{"formula": "LuIrSi3", "sg": "I4mm", "xc": "PET-OMat-S (machine-learned potential)", "average volume per atom [A^3/atom]": 16.8}
{"formula": "CsRb3Pd2H8", "sg": "P-4", "case": "at 2 GPa", "xc": "SCAN", "average volume per atom [A^3/atom]": 19.3}
{"formula": "orthorhombic Y₃Ge₇", "sg": "Cmmm", "case": "+2.4% equibiaxial strain in (001)", "xc": "PET-OMat-S (machine-learned potential)", "average volume per atom [A^3/atom]": 21.5}
{"formula": "monoclinic Be₂ZnCd₂SSe₄", "sg": "Cm", "case": "Cm-ordered, unlike-pair fraction 67%", "xc": "PET-MAD-S 1.6 (machine-learned potential)", "average volume per atom [A^3/atom]": 21.8}
{"formula": "tetragonal Cu₄Ga₂N", "sg": "I4₁/amd", "xc": "GGA-PBEsol", "average volume per atom [A^3/atom]": 12.5}
{"formula": "orthorhombic SrZn₂O₃", "sg": "Immm", "xc": "LDA", "average volume per atom [A^3/atom]": 11.8}
{"formula": "Zr6In2N", "sg": "P4/mmm", "xc": "PET-OMat-S (machine-learned potential)", "average volume per atom [A^3/atom]": 20.3}
{"formula": "Cd2HfTiO6", "sg": "R3", "case": "+1.5% uniaxial strain along [0001]", "xc": "r²SCAN", "average volume per atom [A^3/atom]": 12.6}
{"formula": "UCdO4", "sg": "Cmmm", "case": "+0.8% uniaxial strain along [001]", "xc": "SCAN", "average volume per atom [A^3/atom]": 14.2, "observed": "unstrained UCdO4 (Cmmm): volume = 14.09 Å³/atom (diffraction)"}
{"formula": "Sr2Mg2SiGe", "sg": "P4mm", "xc": "PET-OMAD-S (machine-learned potential)", "average volume per atom [A^3/atom]": 25.3}
{"formula": "tetragonal V₅Mo₃", "sg": "P4/mmm", "xc": "GGA-PBEsol", "average volume per atom [A^3/atom]": 13.8}
{"formula": "bismuthinite (Bi₂S₃)", "sg": "Pnma", "case": "+3% equibiaxial strain in (100)", "xc": "PET-OMAD-S+D3(BJ) (machine-learned potential)", "average volume per atom [A^3/atom]": 23.7, "observed": "unstrained Bi2S3 (Pnma): volume = 24.91 Å³/atom (diffraction)"}
{"formula": "tetragonal MoIrRh₃Ni₃", "sg": "P-4m2", "xc": "MACE-MPA-0 (machine-learned potential)", "average volume per atom [A^3/atom]": 13.3}
{"formula": "orthorhombic CsHgZn₃As₃", "sg": "Pmm2", "xc": "GGA-PBEsol", "average volume per atom [A^3/atom]": 23.8}
{"formula": "trigonal Au₄Ga₃Bi₃", "sg": "P3m1", "case": "+1% equibiaxial strain in (0001)", "xc": "HSE", "average volume per atom [A^3/atom]": 23.7}
{"formula": "orthorhombic AlB₃N₃P", "sg": "Amm2", "xc": "SevenNet-0 (machine-learned potential)", "average volume per atom [A^3/atom]": 8.9}
{"formula": "Rb2SiSb2", "sg": "Ibam", "case": "+0.5% biaxial strain in the (010) plane", "xc": "r2SCAN+D3(BJ)-ATM", "average volume per atom [A^3/atom]": 38.8}
{"formula": "ZrTaAl", "sg": "P63/mmc", "xc": "mBEEF", "average volume per atom [A^3/atom]": 18.2}
{"formula": "monoclinic Ag₂AlInO₄", "sg": "P2/m", "xc": "r²SCAN", "average volume per atom [A^3/atom]": 12.8}
{"formula": "tetragonal LaAuCuGa₂", "sg": "P4/nmm", "case": "+0.5% equibiaxial strain in (001)", "xc": "SevenNet-l3i5 (machine-learned potential)", "average volume per atom [A^3/atom]": 20.0}
{"formula": "rhombohedral Sr₄P₂ClI", "sg": "R-3m", "xc": "GGA-PBEsol", "average volume per atom [A^3/atom]": 31.2}
{"formula": "monoclinic TaWAl₆", "sg": "C2/m", "xc": "MACE-MPA-0 (machine-learned potential)", "average volume per atom [A^3/atom]": 14.8}
{"formula": "monoclinic Ca₂RhAlO₆", "sg": "C2/m", "xc": "GGA-PBEsol", "remark": "doubtful", "average volume per atom [A^3/atom]": 10.6}
{"formula": "monoclinic Ge₃Si", "sg": "P2₁/m", "case": "-2% equibiaxial strain in (001)", "xc": "CHGNet 0.3.0 (machine-learned potential)", "average volume per atom [A^3/atom]": 22.6}
{"formula": "CF₄ phase II", "case": "+0.5% equibiaxial strain in (001)", "xc": "HSE06+D3", "average volume per atom [A^3/atom]": 13.5, "observed": "unstrained CF4 (C2/c): volume = 13.28 Å³/atom (diffraction)"}
{"formula": "cubic NbAlF₃", "sg": "Pm-3m", "xc": "r²SCAN", "average volume per atom [A^3/atom]": 15.5}
{"formula": "trigonal MnIr₃Al₂", "sg": "P-3m1", "case": "at a pressure of 15 GPa", "xc": "PET-OMat-S (machine-learned potential)", "average volume per atom [A^3/atom]": 13.1}
{"formula": "CuGaO2", "sg": "Pna21", "case": "-0.8% uniaxial strain along [001]", "xc": "r²SCAN", "average volume per atom [A^3/atom]": 11.8, "observed": "unstrained CuGaO2 (Pna21): volume = 11.90 Å³/atom (293 K, diffraction)"}
{"formula": "tetragonal YPd₅Te", "sg": "P4/mmm", "xc": "revTPSS", "average volume per atom [A^3/atom]": 17.9}
{"formula": "γ-GaSe", "sg": "R3m", "case": "+1% uniaxial strain parallel to [11-20]", "xc": "rev-vdW-DF2", "average volume per atom [A^3/atom]": 25.0, "observed": "unstrained GaSe (P63/mmc): volume = 24.24 Å³/atom (diffraction)"}
{"formula": "Li6UO6", "sg": "R-3m", "case": "+3% biaxial strain in the (0001) plane", "xc": "r²SCAN", "average volume per atom [A^3/atom]": 12.0, "observed": "unstrained Li6UO6 (R-3m): volume = 11.35 Å³/atom (diffraction)"}
{"formula": "monoclinic SnGe₅", "sg": "Cm", "case": "at a pressure of 1 GPa", "xc": "PET-MAD-S 1.6 (machine-learned potential)", "average volume per atom [A^3/atom]": 24.6}